Task: estimate the DFT-HSE06 result for rosiaite-type lead metaantimonate.
Answer: computed min. direct gap 3.86 eV, crystal density 6.84 g/cm^3 and E_hull (compound itself excluded from the hull) -108 meV/atom

Task: estimate the DFT-HSE06 result for Li4GeO3(O2) (space group Pmn21).
Answer: computed min. direct gap 3.08 eV

Task: estimate the DFT-HSE06 result for As2I4·H2O (space group P1).
Answer: computed min. direct gap 2.78 eV

Task: estimate the DFT-HSE06 result for K2CaSi4 (space group R3m).
Answer: computed min. direct gap 1.81 eV

Q: What does DFT-r2SCAN give for Na4Ag2S3 (space group C2)?
A: The computed min. direct gap is 2.44 eV.

Q: What does DFT-HSE06 give for Li3TcO5 (space group Cc)?
A: The computed min. direct gap is 3.13 eV.

Task: estimate the DFT-HSE06 result for TaSF3 (space group Immm).
Answer: computed min. direct gap 2.69 eV

Task: estimate the DFT-r2SCAN result for Ba3SiO3 (space group P42/mcm).
Answer: computed min. direct gap 1.28 eV

Q: What does DFT-HSE06 give for AuAsTe (space group Pca21)?
A: The computed min. direct gap is 0.75 eV.

Task: estimate the r2SCANh result for Ra2AcBiO6 (space group C2/m).
Answer: computed min. direct gap 3.77 eV, crystal density 9.03 g/cm^3 and E_hull (compound itself excluded from the hull) -77 meV/atom

Task: estimate the DFT-r2SCAN result for CsFeF3 (space group P4/mmm).
Answer: computed min. direct gap 1.32 eV

Q: What does DFT-HSE06 give for LiZnHB2O5 (space group P1)?
A: The computed min. direct gap is 6.22 eV, the crystal density is 3.02 g/cm^3 and the E_hull (compound itself excluded from the hull) is 46 meV/atom.

Task: estimate the DFT-PBE result for Tl2TeBr6 (space group Fm-3m).
Answer: computed min. direct gap 2.17 eV
Experimentally, Tl2TeBr6 (P4/mnc) has an optical gap of 2.06 eV (optical).

Task: estimate the DFT-HSE06 result for WMo3O12 (space group Pm).
Answer: computed min. direct gap 3.82 eV

Q: What does DFT-HSE06 give for M'-thulium tantalate (remark: 4f levels left out)?
A: The computed min. direct gap is 6.30 eV.

Q: What does DFT-PBE give for PbF3 (space group R-3)?
A: The computed min. direct gap is 2.52 eV.

Task: estimate the DFT-r2SCAN result for Mn2(BO3)(CO3) (space group P-1).
Answer: computed min. direct gap 0.71 eV

Q: What does DFT-HSE06 give for CuPS3 (space group P42/mnm)?
A: The computed min. direct gap is 2.40 eV.
Experimentally, it has a band gap of 2.2 eV (298 K, UV-vis diffuse reflectance).

Q: What does DFT-HSE06 give for Cs3Cu3As2 (space group R-3m)?
A: The computed min. direct gap is 2.05 eV, the crystal density is 4.91 g/cm^3 and the E_hull (compound itself excluded from the hull) is -51 meV/atom.

Task: estimate the r2SCAN+U result for Rb3U4O12 (space group P4mm).
Answer: computed min. direct gap 1.24 eV

Q: What does DFT-HSE06 give for K2NaCoCl6 (space group C2/m)?
A: The computed min. direct gap is 3.17 eV.

Task: estimate the r2SCAN+U result for CdMnO2 (space group R-3m).
Answer: computed min. direct gap 0.40 eV

Q: What does r2SCAN+rVV10 give for KInTe2 (space group I-42d)?
A: The computed min. direct gap is 1.54 eV.

Q: What does r2SCAN+U give for K2NiO3 (space group Imma)?
A: The computed min. direct gap is 2.03 eV.